First-principles data

D023 hafnium trialuminide in I4/mmm, No. 139 was studied in r2SCAN, where its density of states within about 0.4 eV of the Fermi energy equals 0.257 states/eV per atom.
Within PW91, Al6As2PSb3 in Cm, No. 8 is found to have a computed minimum direct band gap of 0.457 eV.
Within LDA, a Ge-on-Al substitution in CdZnAl4O8 (cadmium zinc aluminum oxide) in F-43m, No. 216 (12.5% Ge-doped) is found to have a computed largest energy gap near the Fermi level of 2.424 eV and a computed HOMO-LUMO gap of 0.000 eV.
Within PBEsol, the (110) face of intermetallic KHg2 in Imma, No. 74 (t_film = 4.3 Å) is found to have a surface energy σ of 0.33 J/m².
HfMoO5 (hafnium molybdenum oxide) in Pmc2_1, No. 26 was studied in PBE+U (remark: doubtful), where its mh* (harmonic average over directions) equals 2.674 mₑ.
Within PBEsol, neutral antisite In on the Zn sublattice in InScZnO4 (indium scandium zinc oxide) in R3m, No. 160 (49-atom cell, chemical potentials of the pure elements) is found to have an energy of formation of 0.60 eV.
Within PBE0@PBE, the (10-10) face of ordered CsCl0.5I0.5 in R-3m, No. 166 (t_film = 10.1 Å) is found to have a computed Eg of 4.78 eV.
Within PBEsol, the (001) face of S-phase MgCuAl2 (t_film = 14.1 Å) is found to have a surface energy σ of 1.57 J/m².
Within r2SCAN, a Cl-on-O substitution (site 3 of 4) in YBa2Cu3O7 (yttrium barium copper oxide) in Pmmm, No. 47 (14.3% Cl-doped) (remark: doubtful) is found to have a density of states within about 0.4 eV of the Fermi energy of 0.332 states/eV per atom.
Within r2SCAN, the (001) face of orthorhombic platinum silicide in Pnma, No. 62 (t_film = 15.0 Å) is found to have a surface energy σ of 1.62 J/m².
Within LDA, a sheet of antimony trisulfide is found to have an IP of 6.22 eV.
Within rev-vdW-DF2, the (11-20) surface of wurtzite ZnTe in P63mc (8.7 Å film) (remark: doubtful: it includes the strain energy of another functional's geometry) is found to have a surface energy σ of 0.34 J/m². As measured, ZnTe (F-43m) has a surface energy of 0.56 J/m² ((110) face, fracture energy, fracture experiments).
The (010) face of ordered Sb2Se0.5Te2.5 in Cm, No. 8 (t_film = 4.2 Å) was studied in PBE+D3(BJ), where its computed Eg equals 1.26 eV.
Within r2SCAN, SrCu4As2 (strontium copper arsenide) in R-3m, No. 166 (remark: doubtful: it includes the strain energy of another functional's geometry) is found to have a formation energy per atom of -0.41 eV atom⁻¹.
A sheet of InGaS2 in P63mc (1 layer) was studied in rVV10, where its formation energy per atom equals -0.59 eV atom⁻¹.
YZnSiN3 in Cc was studied in r2SCAN, where its formation energy per atom equals -1.26 eV atom⁻¹.
Sb substituting for Mg in SrMg2As2 in P-3m1 (under -3% of biaxial strain in the (0001) plane (on the ordered crystal's own axes), 1 in 12) was studied in SevenNet-0 (machine-learned potential), where its ΔE_sub equals 1.77 eV.
Within PBE+D3(BJ), TaNbWSe5S in Cm, No. 8 is found to have an atomic volume of 20.3 Å^3/atom.
Within PBEsol, the (010) surface of GaAlS3 in C2/m (3.6 Å film) is found to have a CBM depth below vacuum of 4.19 eV.
The (010) face of Si2GeN4 in P2_1/m, No. 11 (t_film = 4.4 Å) was studied in revPBE+D3(BJ), where its CBM depth below vacuum equals 4.92 eV.
VW2Si4Ge2 in Cm, No. 8 was studied in r2SCAN, where its atomic volume equals 13.7 Å^3/atom.
ordered Mg0.4Cd0.6Te in P1, No. 1 was studied in PBE, where its lattice constant a equals 4.653 Å, its b lattice parameter equals 4.653 Å and its lattice constant c equals 19.14 Å.
Within HSE06@PBE, the (010) face of ordered GaP0.25As0.75 in Cm, No. 8 (t_film = 6.0 Å) is found to have a computed minimum direct band gap of 1.304 eV. Measurements on GaP0.25As0.75 (alloy, F-43m) find a band gap of 1.72 eV (film, photoluminescence).
Within PBE+D3, the (11-20) face of LaAgO2 (lanthanum silver oxide) in R-3m, No. 166 (t_film = 7.6 Å) is found to have an IP of 4.19 eV.